According to PET-OMat-S (machine-learned potential), MoPtSe2Te2 in Cm, no. 8 (remark: doubtful: it includes the strain energy of another functional's geometry) has a ΔH_f of -0.3 eV atom⁻¹.

According to DFT-HSE06, SnBr2 (tin(II) bromide) in P-3m1, no. 164 has a calculated direct gap E_g,dir of 2.803 eV. Experiment gives SnBr2 (Pnma) a band gap of 3.4 eV (powder, 300 K, diffuse reflectance).

According to WC, TiMn2Ga in P4/mmm has a cell volume per atom of 13 Å^3/atom.

At the DFT-r2SCAN level, LuNbSe4 in C2/c (-1% biaxial strain in the (001) plane) shows a density of states within about 0.4 eV of the Fermi energy of 0.088 states/eV per atom, an E_strained − E_unstrained of 1.670 meV per atom and an average in-plane stress (tensile positive) of -0.981 GPa.